DFT results

| Formula | Space group | Case | Functional | Remark | Theoretical energy gap [eV] | lab value |
|---|---|---|---|---|---|---|
| C10H6Tl2F4N4 | C2/m | at 4 GPa | GLLB-SC | - | 2.6 | - |
| C4H7N3Te2 | P21/c | - | rVV10 | doubtful: the cells may differ in a second way, such as a distortion that only some of them made, so their differences needn't come from the stated change | 0.2 | - |
| borazine (BNH2) | - | under 2 GPa | HISS | - | 6.6 | - |
| Th2NAsO | P2/m | - | HISS | - | 1.4 | - |
| TaLiS3 | Pnma | - | TASK | - | 0.8 | - |
| La2MgSiO6 | R-3 | - | evGW0@PBEsol | - | 6.4 | - |
| Ti2NbVSi4 | Pmmm | -1.5% biaxial strain in the (010) plane | DFT (PBEsol) | - | 0.0 | - |
| Ge2H12Ga2N2 | P21/c | - | hybrid DFT (HSE06) | - | 4.6 | - |
| Bi3Pd8Sr4Sb | Fmm2 | ε_biax = +1.5% in the (010) plane | hybrid DFT (HSE06) | - | 0.0 | - |
| Ni3CoHf2Si4 | Cm | under +2.25% shear between [001] and [010] | DFT (LDA) | - | 0.0 | - |
| ordered Cd0.6Mg0.4Te | R3m | (0001) in-plane biaxial strain of +2.4%, no out-of-plane cell relaxation | LAK | - | 1.6 | Cd0.6Mg0.4Te (alloy, F-43m): band gap = 2.35 eV (film, 5 K) |
| Cd2Fe3Ti | P4/mmm | - | r2SCAN-L | doubtful | 0.0 | - |
| GaCoV2 | Immm | under +3.38% shear between [001] and [010] | vdW-DF2 | - | 0.0 | - |
| Ni2Pd2TiZr2As4 | Pm | (001) in-plane biaxial strain of +3%, no out-of-plane cell relaxation | hybrid DFT (HSE06) | - | 0.0 | - |
| PtSTe | F-43m | - | HSEsol | - | 1.1 | - |
| Sn4SO7 | R3 | - | hybrid DFT (HSE06) | - | 1.5 | - |
| V2TaSi6 | C222 | ε_biax = -1.5% in the (001) plane | PBEsol+DMFT | - | 0.0 | - |
| CdY2Cu2 | P4/mbm | on the lattice of MgY2Cu2 | vdW-DF2 | - | 0.0 | - |
| ordered Ge1.25Si1.75C | Pm | - | PBEsol+D3(BJ) | - | 0.0 | - |
| Ir2PtCoGe2Si6 | Pm | ε_biax = -3% in the (001) plane | hybrid DFT (HSE06) | - | 0.0 | - |
| MoAl | Pmma | - | hybrid DFT (HSE06) | - | 0.0 | - |
| In2AsP | Imma | - | hybrid DFT (HSE06) | - | 0.0 | - |
| PbAgSeF | P4/nmm | ε_biax = -1% in the (001) plane | r2SCAN+rVV10 | - | 1.5 | - |
| InGaB2P4 | P1 | - | hybrid DFT (HSE06) | - | 1.0 | - |
| Fe2AlSi | P4/mmm | - | PBEsol+DMFT | - | 0.0 | - |
| Au3PO4 | I-42m | - | hybrid DFT (HSE06) | - | 0.0 | - |
| In2La | P6/mmm | - | DFT (PBEsol) | - | 0.0 | - |
| Ta4Ir5Bi5 | I-4 | - | TASK | - | 1.0 | - |
| Na3NiO2 | P42/mnm | - | hybrid DFT (HSE06) | - | 2.8 | - |
| C4H4I2ZnN2 | Imma | at 3 GPa | HSE06+D3(BJ) | - | 2.2 | - |
| C6H6N4O2 | P-1 | - | r2SCAN+D3(BJ) | doubtful: the cell isn't fully relaxed | 2.7 | - |
| CsScS2 | P63/mmc | at 2 GPa | r2SCAN+SOC | - | 2.0 | - |